Calculated properties

formula; space group; case; functional; result; experiment
Na4Br3F; #221; -; PBEsol+D3(BJ); bulk modulus B0 28 GPa; -
K2LiTlI4; #10; -; HSE; computed Eg 3.93 eV; -
Mn2FePb; #123; -; BEEF-vdW; lowest zone-centre optic mode frequency (negative when imaginary) 105.9 1/cm; -
AgBSe2; #9; -; HSE; computed Eg 1.85 eV; -
Ge2Si; #119; +1.5% shear strain between [001] and [110]; r²SCAN; computed lowest direct bandgap 0.652 eV; -
YAl3Hf2N4; #8; -; r2SCAN+D3(BJ); heat of formation -1.15 eV/atom; -
Cu2GaAsSe4; #121; -; r²SCAN; heat of formation -0.27 eV/atom; -
Rb2ZnGeSe4; I-42m; -3% biaxial strain in the (100) plane; r²SCAN; "ΔE vs. the undeformed cell 11.12 meV per atom; average in-plane stress (tensile positive) -2.178 GPa"; -
Sc4FeRu3; #229; -; MACE-MPA-0 (machine-learned potential); bulk modulus B0 133 GPa; -
MnP-type platinum monogermanide; -; -0.75% biaxial strain in the (100) plane; r²SCAN; cell volume per atom 16.3 Å³/atom; unstrained PtGe (Pnma): volume 16.14 Å³/atom (diffraction)
Cs2ScAlTe4; #5; +1% biaxial strain in the (001) plane; GGA-PBEsol; "ΔE vs. the undeformed cell 0.575 meV per atom; average in-plane stress (tensile positive) 0.218 GPa"; -
TiGe; #63; on the lattice of ZrGe; TM; "mean density of states in a window of roughly ±0.2 eV centred on EF 0.648 states/eV per atom; mean carrier speed at the Fermi energy 2.452 10⁵ m/s"; -